At the Stillinger-Weber (force field) level, ZnCd$_2$Hg$_4$STe$_6$ (Cm, #8) shows a volume of 31.6 Å³ per atom.
At the r2SCAN+SOC level, Sr$_3$Ir$_2$Ga$_4$ (C2/m, #12) shows a density of states within about 0.4 eV of the Fermi level of 0.568 states/eV per atom.
At the r²SCAN level, K$_2$MgGeS$_4$ (C2, #5) shows a volume of 26.3 Å³ per atom.
According to r2SCAN+D3(BJ)-ATM+SOC, a neutral H interstitial in Y2ZnIn (Fm-3m) (32-atom cell, from the pure elements) has a defect formation energy of -0.10 eV.
At the SCAN level, Si substituting for Ga in PdGaO$_2$ (P6$_3$/mmc, #194) (doped with 12.5% silicon) shows a density of states within about 0.4 eV of the Fermi level of 0.193 states/eV per atom.
At the r²SCAN level, the (010) surface of Pb5SnS6 (C2/m) (12.5 Å film) shows an electron affinity of 3.11 eV.
According to r2SCAN+D3(BJ), HfBr$_2$I$_2$ (P2/c, #13) has a lattice constant a of 7.097 Å, a lattice constant b of 7.924 Å and a lattice constant c of 6.995 Å.
At the HSE06 level, Cu$_2$Al$_3$ (P$\bar{3}$m1, #164) shows a density of states within about 0.4 eV of the Fermi level of 0.195 states/eV per atom.
According to PBEsol, ZrCu$_2$Ga (P6$_3$/mmc, #194) has a lowest optical phonon at the zone centre (negative if imaginary) of 106.7 cm⁻¹.
According to PBEsol, BaSr$_2$Zn$_4$ (Immm, #71) has a bulk modulus of 29 GPa.
At the r²SCAN level, the (100) surface of FrAlGe (P4/nmm) (10.8 Å film) shows a work function of 2.42 eV.
When Ba2IrO4 (I4/mmm) is measured, the band gap is 0.11 eV (film, 295 K, optical absorption edge). At the HSE03 level, the (100) face of Ba$_2$IrO$_4$ (I4/mmm, #139) (slab thickness = 8.0 Å) shows a calculated band gap of 0.00 eV.